compound & symmetry & measured & theory & ΔE_f [eV per atom] \\
\hline
KLi2ThP2 & P-3m1 & - & r2SCAN & -0.97 \\
MgRu6P4 & P-6m2 & - & r²SCAN+rVV10 & -0.61 \\
CaSnI4 & Pmm2 & - & HSE06+D3 & -1.12 \\
NbRu2Zn & Fm-3m & - & r2SCAN & -0.33 \\
TlThSe & P4/nmm & - & r2SCAN & -1.14 \\
β-HfNBr & R-3m & - & r²SCAN+rVV10 & -1.95 \\
Rb2Ge2O5 & R-3c & - & r²SCAN+rVV10 & -1.93 \\
ordered CsAuBr0.5Cl2.5 & I4mm & - & r²SCAN+rVV10 & -1.26 \\
CaCd2As2 & P-3m1 & - & HSE06 & -0.69 \\
Ca2AsI & R-3m & - & r²SCAN+rVV10 & -1.65 \\
Ga2SiO5 & Pnnm & - & r2SCAN & -2.42 \\
cubic double perovskite barium yttrium tantalate & - & - & r2SCAN & -3.48 \\
Li3PH2 & R3c & - & r2SCAN & -0.47 \\
TbSc4S5 & I4/m & - & r2SCAN & -2.13 \\
CsNaPdSb2 & Cmcm & - & r²SCAN+rVV10 & -0.56 \\
corundum-type vanadium trioxide & - & formation enthalpy = -296 kcal/mol (298 K) & r²SCAN+rVV10 & -2.70 \\
RbBaBi & Pnma & - & HSE06 & -0.76 \\
3R-WSe2 & R3m & WSe2 (P63/mmc): formation enthalpy = -185.3 kJ/mol (298 K) & optB86b-vdW & -0.55 \\
LuAlTeO6 & P312 & - & r2SCAN & -2.57 \\
CsUO3I & Cmcm & - & r2SCAN & -2.76 \\
LiNbWO6 & R3 & - & r2SCAN & -2.58 \\
Zr3Ga5 & Cmcm & - & r2SCAN & -0.67 \\
NH4Cl3 & P-42m & - & optB86b-vdW & -0.53 \\
LaCo2NiB2 & Cmmm & - & r2SCAN & -0.31 \\
BaTa2S4 & Pmm2 & - & r²SCAN+rVV10 & -1.64 \\
Li3H2F & Cmc2_1 & - & r2SCAN & -1.33 \\
barium hexaboride & Pm-3m & formation enthalpy = -79.6 kcal/mol (298 K) & r2SCAN & -0.50 \\
LuPtAs & F-43m & - & r²SCAN+D4 & -0.96 \\
Ti5ZnBi3 & P6_3/mcm & - & r²SCAN+rVV10 & -0.28 \\
IrSb3 & Im-3 & formation enthalpy = -182 kJ/mol (powder, high-temperature direct synthesis calorimetry) & r2SCAN & -0.40 \\
NaAs4O6I & P6/mmm & - & r²SCAN+rVV10 & -1.32 \\
NbPdZn2 & Fm-3m & - & LDA & -0.15 \\